Calculated properties

Formula & Space group & Case & Method & Volume [Å³/atom] & measured \\
\hline
Ac$_{2}$O$_{3}$ & P$\bar{3}$m1, No. 164 & P = 16 GPa & r2SCAN & 16 & Ac2O3 (P-3m1) at ambient pressure: volume = 18.16 Å³/atom (diffraction) \\
SiS$_{2}$ & P3$_{2}$21, No. 154 & P = 1.5 GPa & HSE06 & 21 & SiS2 (I-42d) at ambient pressure: volume = 21.34 Å³/atom (diffraction) \\
Au$_{2}$HgSiS$_{3}$Te & Cm, No. 8 & +1.5% isotropic strain within the (001) plane & SCAN+rVV10 & 24 & - \\
CdPb$_{3}$S$_{4}$ & R3m, No. 160 & P = 0.5 GPa & HSE06 & 32 & - \\
InGa$_{2}$AlAs$_{4}$ & Amm2, No. 38 & - & HSE06 & 24 & - \\
ScRu$_{2}$P$_{2}$ & I4/mmm, No. 139 & - & TM & 15 & - \\
Au$_{2}$GaAlO$_{4}$ & P$\bar{6}$m2, No. 187 & - & r2SCAN & 12 & - \\
Sc2AlN3 & Cmcm & - & HISS+SOC & 10 & - \\
CsS & P$\bar{6}$m2, No. 187 & - & rSCAN & 40 & CsS (Immm): volume = 43.97 Å³/atom (diffraction) \\
Nb2TaMo & Fm-3m & - & HSE06 & 17 & - \\
ordered Ge$_{0.625}$Si$_{0.375}$ & Pm, No. 6 & - & GFN1-xTB (tight binding) & 23 & - \\
ordered Ga$_{0.5}$Al$_{0.5}$N & Pmc2$_{1}$, No. 26 & -2% isotropic strain within the (001) plane & PBEsol & 11 & - \\
CsPSSe$_{2}$ & Immm, No. 71 & uniaxial [100] strain of +1.6% & MS1 & 37 & - \\
V4C2AsP3 & Pm & - & BEEF-vdW & 12 & - \\
NiGaGe & P4/nmm & - & SG4 & 14 & - \\
Ca2Sn3O8 & C2/m & +2% uniaxial strain along [010] & r2SCAN & 14 & - \\